Calculated properties

HISS+SOC gives NaBiHf2O6 (space group Imm2) a B_0 of 136 GPa. PET-OMat-S (machine-learned potential) predicts that V5NbN3 (space group Cm) has a B_0 of 252 GPa. PET-OMat-S+D3(BJ) (machine-learned potential) gives ZnMg3RbPAs2 (space group Pmm2) a B_0 of 35 GPa. DFT (PBEsol) gives ordered Hf0.5Ti0.5O2 (space group I41/amd) a B_0 of 210 GPa. Experiment gives Hf0.5Ti0.5O2 (columbite-type (alpha-PbO2), disordered cations, Pbcn) a bulk modulus of 147 GPa (ceramic, 300 K, high-pressure x-ray diffraction). DFT (PBEsol) predicts that ordered Mg0.2Cd0.8Te (space group I-4) has a B_0 of 40 GPa. DFT (r2SCAN) predicts that CsMg4As3 (space group P4/mmm) has a B_0 of 30 GPa. DFT (PBEsol) predicts that Ti4Si2CN (space group P-3m1) has a B_0 of 186 GPa. DFT (PBEsol) gives Be3Hg2S4Se (space group R3m) a B_0 of 71 GPa. SevenNet-0+D3(BJ) (machine-learned potential) predicts that Be2Sn2P3As (space group C2) has a B_0 of 76 GPa. HSE12 predicts that BiAl2SbO8 (space group Immm) has a B_0 of 223 GPa. PET-OMat-S (machine-learned potential) predicts that Cu2RuSc2 (space group I4/mmm) has a B_0 of 111 GPa. DFT (PBEsol) predicts that SnPt6Sb (space group Fm-3m) has a B_0 of 223 GPa.